Computed values

AuW3 (Fm-3m) / PBEsol / density of states within about 0.4 eV of the Fermi level 1.009 states/eV per atom
Ba2Au (I4/mmm), neutral Ba interstitial, 27-atom cell / HSE06 / density of states within about 0.4 eV of the Fermi level 0.777 states/eV per atom
Zn3Ir3Mg2 (Amm2), (010)-oriented surface, film thickness 11.8 Å / LDA / work function 4.6 eV
IrY4Te3 (Cmmm), Lu_Y (next to 2 Ir and 4 Te), sublattice concentration 1/16 / HSE06 (remark: doubtful: the cells may differ in a second way, such as a distortion that only some of them made, so their differences needn't come from the stated change) / substitution energy 0.1 eV
Ga2In3As3Sb2 (Imm2), (010)-oriented surface, film thickness 8.7 Å / HSE06 / calculated smallest direct gap 0.945 eV
GaPtSr (P63/mmc), Hg_Ga, sublattice concentration 1/8 / HSE06 / substitution energy 0.5 eV
CoTlB2O6 (R-3), Rh_Co, sublattice concentration 1/4 / r2SCAN+rVV10 / substitution energy 0.9 eV
β-CuCNS (P63mc), Li_Cu, sublattice concentration 1/8 / M06-2X / calculated widest gap near the Fermi level 6.134 eV / calculated gap between filled and empty levels 6.134 eV; vs experiment: undoped CuCNS (P63mc): band gap 3.6 eV
HgLi4Hf (C2/m) / MACE-MPA-0 (machine-learned potential) / elastic Debye temperature 172.7 K
HgK2Cs2As2 (R-3m), neutral Hg_As, 28 atoms per supercell, pure elements as reference / PBEsol / formation energy 1.6 eV
Bi2Ge3O9 (P63/m), Se substituting for O (next to 1 Ge), 1 in 18 / r2SCAN+rVV10 / calculated widest gap near the Fermi level 3.234 eV / calculated gap between filled and empty levels 3.234 eV
Zn2Cu4Si2S6TeSe (Pm) / TPSSh (remark: doubtful: it includes the strain energy of another functional's geometry) / energy of mixing from Cu2ZnSiS3Te and Cu2ZnSiS3Se in the Cc structure 0.038 meV/atom